Calculations on substitutional Zn on the Mg site (next to 4 Pt and 4 Rh) in Mg3RhPt2 (P-3m1) (1 in 24) with r2SCAN yield a mean density of states in a window of roughly ±0.4 eV centred on EF of 0.230 states/eV per atom.

With GAM, we obtain for substitutional Hg on the Al site in L21 VNi2Al (1 in 8) a mean density of states in a window of roughly ±0.4 eV centred on EF of 1.139 states/eV per atom.

Experiment gives ScTaFe4 (alloy, P63/mmc) an ordered moment of 0.32 μB (for Fe, 1.5 K, neutron powder diffraction). With AM05, we obtain for ScTaFe4 (F-43m) a mean density of states in a window of roughly ±0.4 eV centred on EF of 0.910 states/eV per atom, a spin polarization ratio near the Fermi energy of -7.29 % and a max. atomic spin moment ms of 1.868 μB.

With vdW-DF-cx, we obtain for a neutral Rh-on-Ge antisite (5-fold site) in La2Rh4AlGe3 (P-4m2) (30-atom cell) a mean density of states in a window of roughly ±0.4 eV centred on EF of 0.623 states/eV per atom.